Simulation summary

compound & symmetry & system & observed & functional & remark & result \\
\hline
Hf$_{3}$ZrC$_{4}$ & I4/mmm, No. 139 & - & - & DFT (PBEsol) & - & calculated band gap 0.00 eV \\
rock-salt GaTe & Fm$\bar{3}$m, No. 225 & - & GaTe (C2/m): highest zone-centre phonon 284 cm⁻¹ (Raman scattering) & DFT-LDA & without LO-TO splitting & highest zone-center phonon 96 cm⁻¹ \\
TiNi2 & Fd-3m & - & - & SevenNet-0 (machine-learned potential) & - & shear modulus (Hill average) 61.57 GPa; Young's modulus (Hill average) 164.8 GPa; elastic constant C11 220.7 GPa; elastic constant C12 144.0 GPa; elastic constant C44 84.55 GPa; Poisson's ratio (Hill average) 0.338 \\
ZrIr$_{2}$Pt & P4/mmm, No. 123 & - & - & PET-OMat-S (machine-learned potential) & - & elastic constant C44 184.3 GPa; Poisson's ratio (Hill average) 0.245; longitudinal speed of sound in a polycrystal 5.066 km/s; transverse speed of sound in a polycrystal 2.945 km/s; elastic Debye temperature 386.6 K \\
Ni$_{2}$AuCd & P4/mmm, No. 123 & under uniaxial strain of +1% in the [100] direction, other dimensions fixed & - & hybrid DFT (HSE06) & - & lowest optical phonon at the zone centre (negative if imaginary) 73.74 cm⁻¹ \\
In$_{4}$P$_{2}$NSb & P3m1, No. 156 & - & - & optB88-vdW & - & volume 25.7 Å³ per atom \\
Nb$_{2}$PtSi$_{2}$ & Immm, No. 71 & - & - & DFT (PBEsol) & without LO-TO splitting & highest zone-center phonon 516 cm⁻¹ \\
BaCaGa & P4/nmm, No. 129 & - & - & vdW-DF3-opt2 & - & density of states within about 0.2 eV of the Fermi level 0.665 states/eV per atom \\
TiNb$_{2}$Ni$_{2}$Ru & I4/mmm, No. 139 & - & - & DFT (PBEsol) & - & formation energy -0.29 eV per atom \\
SnCl3 & R-3 & - & - & HSE06+D3 & without LO-TO splitting & highest zone-center phonon 380 cm⁻¹ \\
NaLiRaSnSe$_{4}$ & I$\bar{4}$, No. 82 & - & - & PET-MAD-S 1.6 (machine-learned potential) & - & formation energy -1.30 eV per atom \\
BeGeSb$_{2}$ & I$\bar{4}$2d, No. 122 & - & - & DFT (r2SCAN) & - & density 5.318 g/cm³; mean distance to the nearest neighbour 2.499 Å; lattice constant a 5.868 Å; lattice constant c 11.79 Å; mean distance from the Sb site to its 4 nearest neighbours 2.549 Å \\
VMoSi$_{4}$ & C2/m, No. 12 & in the unit cell of TaMoSi$_{4}$ & - & vdW-DF-C09 & - & density of states within about 0.2 eV of the Fermi level 0.380 states/eV per atom \\
BaPd$_{2}$Sn$_{2}$ & C2/m, No. 12 & uniaxially strained by +1.6% along [100] & - & DFT (PBEsol) & - & density of states within about 0.2 eV of the Fermi level 0.547 states/eV per atom; energy relative to the unstrained cell 0.832 meV/atom; uniaxial stress, positive in tension 0.780 GPa \\
TiAl2 & P21/m & on the lattice of NiAl2 & - & PBEsol+DMFT & - & largest lasting moment of a d shell in the paramagnet 0.193 μB; largest instantaneous moment of a d shell 1.678 μB; mass enhancement of the quasiparticles 1.138 \\
Rb$_{4}$CdP$_{2}$ & R$\bar{3}$m, No. 166 & - & - & PET-MAD-S 1.6 (machine-learned potential) & - & lowest optical phonon at the zone centre (negative if imaginary) 38.56 cm⁻¹; mean lattice thermal conductivity at 300 K 0.837 W/(m K); lattice thermal conductivity across the c axis at 300 K 0.880 W/(m K); lattice thermal conductivity along the c axis at 300 K 0.749 W/(m K); mean lattice thermal conductivity at 300 K with a single isotope of each element 0.839 W/(m K) \\
V$_{2}$Zn$_{5}$Pt & C222, No. 21 & - & - & PET-OMat-S (machine-learned potential) & - & formation energy -0.08 eV per atom \\
211 MAX phase V$_{2}$AlC & - & uniaxially strained by +3% along [1$\bar{1}$00] & - & PET-MAD-S 1.6 (machine-learned potential) & without LO-TO splitting & highest zone-center phonon 697 cm⁻¹ \\
ZnSbSe2S & P-1 & - & - & r2SCAN+D3(BJ) & - & calculated band gap 0.60 eV \\
SnGe5Se5Te & P3m1 & at 0.5 GPa & - & DFT (PBEsol) & - & volume 23.1 Å³ per atom \\
LaInTe$_{2}$ & R3m, No. 160 & under uniaxial strain of +2% in the [11$\bar{2}$0] direction, other dimensions fixed & - & DFT (PBEsol) & doubtful & static dielectric constant 27.7 \\
TeO$_{2}$ & Fdd2, No. 43 & +4.5% shear deformation between [100] and [010] & - & DFT (PBEsol) & doubtful: it relaxed to a cell whose proportions differ from the given one's by over 8% & lowest optical phonon at the zone centre (negative if imaginary) 139.0 cm⁻¹ \\
Pd$_{5}$SnP & P4/mmm, No. 123 & - & - & DFT (PBEsol) & - & density of states within about 0.2 eV of the Fermi level 0.445 states/eV per atom \\
GaAsO4 & Cmmm & - & - & DFT-LDA & - & bulk modulus 213 GPa \\